First-principles data

Formula, Symmetry, Case, measured, Functional, Remark, Result
HfZr2N4, Cmc21, no spin, -, r²SCAN+rVV10, -, volumetric mass density 8.19 g/cm³; E_coh per atom 7.25 eV per atom
In₅TlS₆, #11, -, -, "AMSET without the carriers' screening of phonons (r²SCAN's bands fitted to HSE06's, with spin-orbit coupling)", -, "AMSET-calculated hole mobility μh at 600 K 12 cm2/V·s; (S²σ)_max for hole doping (AMSET, T = 600 K) 2.6 μW/(cm K²); S (AMSET, p = 10¹⁹ cm⁻³, T = 600 K) 305 uV/K; dimensionless figure of merit at 600 K, optimized over hole concentration, for an assumed phonon thermal conductivity 0.15; hole mobility μh at 600 K along the second-highest-mobility axis (AMSET) 15 cm2/V·s; 1/τ_POP (holes, pure crystal, 600 K) 272.7 per ps"
Mn₂CaO₄, #70, -, -, r²SCAN+U, -, formation energy from the elements -2.42 eV per atom
GaZnCuSe₃, #8, -, -, HSE, -, lattice thermal conductivity along the most conductive direction at 300 K from the Boltzmann transport equation with HSE06 7.56 W m-1 K-1
ferric titanate, #63, "temperature: 300, grain: 50", -, Boltzmann equation in PBEsol, without scattering by spins, "average lattice thermal conductivity at 300 K from the Boltzmann transport equation (PBEsol) 6.26 W m-1 K-1; lowest directional κL at 300 K from the PBEsol phonon Boltzmann transport equation 5.59 W m-1 K-1; ratio of highest to lowest directional lattice thermal conductivity at 300 K from the Boltzmann transport equation with PBEsol 1.27; κl,avg (300 K, grain size 50 nm, BTE/PBEsol) 3.43 W m-1 K-1"
AlGa₃Sr₃, #44, spin-orbit: if heavy, -, r²SCAN, -, "α²F-weighted log-average phonon energy from r2SCAN, including any correction for SOC 13.3 meV; r2SCAN London penetration depth λL in the clean limit, including any SOC correction 91 nm; r2SCAN superconducting coherence length in the clean limit, including any spin-orbit correction 308 nm; r2SCAN Fermi-surface spread of the superconducting gap Δk, including any spin-orbit correction 99 %; product λ⟨ω²⟩ of EPC constant and mean square phonon frequency in r2SCAN, with any SOC correction 163 meV²"
alpha-Zr2O(PO4)2, C2/m, -, Zr2O(PO4)2 (Cmce): volume = 13.06 Å³/atom (diffraction), r²SCAN, -, V/N 13.3 Å3/atom
Nb₂Te, #129, -, -, "anisotropic Eliashberg theory in PBEsol, with spin-orbit coupling", -, superconducting transition temperature from anisotropic Eliashberg theory including spin-orbit coupling 10.0 K